[PBE] tetragonal Cd5S2Se2Te in No. 119: volume = 29.4 Å³ per atom
[PBE+D3(BJ)] trigonal ZrSn2S5Se in No. 156: volume = 22.8 Å³ per atom
[PBE] Ta5VC6 in P-3m1, +3% uniaxial strain along [11-20]: volume = 11.1 Å³ per atom
[PET-OMat-S (machine-learned potential)] tetragonal Hf3VO8 in No. 115, P = 6 GPa: volume = 10.5 Å³ per atom
[PET-MAD-S 1.6 (machine-learned potential)] cubic K2ScBO4 in No. 216: volume = 15.1 Å³ per atom
[LDA] orthorhombic AlB5P6 in No. 38, P = 1.5 GPa: volume = 15.7 Å³ per atom
[PBEsol] GaAlP2 in P-4m2: volume = 20.3 Å³ per atom
[rigid-ion Morse (force field)] tetragonal barium titanate (remark: doubtful): volume = 12.8 Å³ per atom [experiment: volume = 12.81 Å³/atom (298 K, diffraction)]